Calculated properties

According to r²SCAN, AmBNNi (P4/nmm, no. 129) has a computed band gap of 0.00 eV.
According to r²SCAN, C3H3N3Cl4 (C2, no. 5) has a computed band gap of 3.32 eV.
At the HSE06 level, BrLiNe (P63mc, no. 186) shows a computed band gap of 6.01 eV.
At the GW (G0W0 from r²SCAN) level, P2Se2S (Cmc21) (start: r²SCAN) shows a computed band gap of 1.98 eV.
According to r²SCAN, Na2ZnCoO4 (Pc) has a computed band gap of 1.30 eV.
According to HSE06, CsI5La2 (P4/mbm, no. 127) has a computed band gap of 0.67 eV.
At the GW (G0W0 from r²SCAN) level, AlB2LuO6 (C2/c, no. 15) shows a computed band gap of 9.28 eV.
According to HSE06, AcCl6Lu (C2, no. 5) has a computed band gap of 6.22 eV.
At the GGA-PBE level, BaI9 (Cm) shows a computed band gap of 1.37 eV.
At the r²SCAN+D4 level, C3H5N3S2 (P1, no. 1) shows a computed band gap of 3.06 eV.
According to r²SCAN, BaMgS4Si (I222, no. 23) has a computed band gap of 3.83 eV.
At the r²SCAN+rVV10 level, KS3Ta (Cmc21, no. 36) shows a computed band gap of 1.16 eV.
At the HSE06 level, AuCl3Li2 (C222, no. 21) shows a computed band gap of 3.30 eV.
According to HSE06, Ag3O (P-31m, no. 162) has a computed band gap of 0.00 eV.
At the DD-r²SCANH with spin-orbit coupling level, Al4Ga2O9 (C2/m, no. 12) shows a computed band gap of 7.35 eV.
According to r²SCANh, BeHF (Pna21) has a computed band gap of 7.01 eV.
According to r²SCANh, BiLaO6Ra2 (P-3m1, no. 164) has a computed band gap of 3.03 eV.
At the HSEsol level, AgCl6InRb2 double perovskite shows a computed band gap of 2.29 eV.
At the GGA-PBE level, B4C (Cm, no. 8) shows a computed band gap of 2.90 eV. As measured, B4C (R-3m) has a band gap of 2.09 eV (boron carbide, exact stoichiometry not stated; later revised value).
At the HSE06 level, CaNOY (P4/mmm, no. 123) shows a computed band gap of 1.75 eV.
According to r²SCAN, B2GaO6Sc (C2/c, no. 15) has a computed band gap of 4.82 eV.
At the an optimally tuned hybrid with spin-orbit coupling level, GeO2 (Cmmm, no. 65) shows a computed band gap of 3.72 eV. As measured, GeO2 (rutile, P42/mnm) has a band gap of 4.6 eV (single crystal, spectroscopic ellipsometry).
At the GGA-PBE level, PuSnAsP (P4/nmm) shows a computed band gap of 0.00 eV.
According to HSE06, Ge3O7Rb2 (R-3, no. 148) has a computed band gap of 4.57 eV.